## HfRu2P2 [I4/mmm]
r2SCAN-L results
ΔE_f: -0.71 eV per atom

## ZrTa2W [P4/mmm]
HISS results
theoretical VBM–CBM gap: 0.00 eV

## Cu7Ge [Fm-3m]
GFN1-xTB (tight binding) results
Hill-averaged shear modulus G_H: 14.91 GPa
isotropic Young's modulus in the Voigt–Reuss–Hill (VRH) scheme: 41.96 GPa
C11: 88.85 GPa
C12: 69.08 GPa
C44: 19.63 GPa
Poisson's ratio (Voigt–Reuss–Hill average): 0.408

## SnAu2S3 [Cc]
PBEsol results
ΔE_f: -0.10 eV per atom

## Hf2TiO6 [P-31m]
HSE06+BSE results
binding energy of the lowest zero-momentum exciton: 0.409 eV
optical gap (lowest bright exciton): 3.406 eV
real part of the complex refractive index at 589 nm with excitonic effects: 2.417

## SnInAu [Ima2]
HSE06 results
theoretical VBM–CBM gap: 0.00 eV

## β-mercury(II) sulfide [F-43m], +0.5% uniaxial strain along [001]
optPBE-vdW results
cell volume per atom: 27.5 A^3/atom
experimental value: unstrained HgS (F-43m): volume 25.05 Å³/atom (diffraction)

## PdNi5Ti2 [I4/mmm]
PET-OMat-S (machine-learned potential) results
speed of sound (shear waves, polycrystal): 3.293 km/s
elastic Debye temperature θ_D: 474.1 K

## Fe5Si [C2/m]
PBEsol+DMFT results
largest paramagnetic-state d-shell local moment at long times: 2.206 μ_B
largest instantaneous d-shell magnetic moment: 2.530 μ_B

## ZrNbCN [P21/m]
r2SCAN results
resistivity ρ at 300 K: 28.3 μΩ-cm

## Sn5S2Se3 [Immm]
r2SCAN results
density: 5.680 g/cc
nearest-neighbor distance averaged over all atoms: 2.934 Å
cell length a: 4.195 Å
b-axis length: 5.945 Å
c: 20.97 Å
mean Sn–neighbor distance (6 nearest neighbors): 2.969 Å

## In3PAsSb [P3m1]
PET-MAD-S 1.6 (machine-learned potential) results
C44: 22.18 GPa
Poisson's ratio (Voigt–Reuss–Hill average): 0.302
empirically predicted hardness H_V: 3.662 GPa
longitudinal sound velocity v_l (polycrystalline): 3.994 km/s
speed of sound (shear waves, polycrystal): 2.126 km/s
elastic Debye temperature θ_D: 228.8 K

## chalcopyrite AgGaSe2 [I-42d]
HSE06 results
theoretical VBM–CBM gap: 1.39 eV
experimental value: band gap 1.83 eV

## In2FeMn [Fm-3m]
RPA@PBEsol results
remark: doubtful: it includes the strain energy of another functional's geometry
ΔE_f: 0.16 eV per atom

## SrZn5 [P6/mmm]
PET-OMat-S (machine-learned potential) results
remark: without LO-TO splitting
highest phonon wavenumber at q = 0 (without LO–TO splitting): 193 cm⁻¹

## W2YNaO8 [I-4]
r2SCAN0 results
theoretical minimum direct band gap: 6.693 eV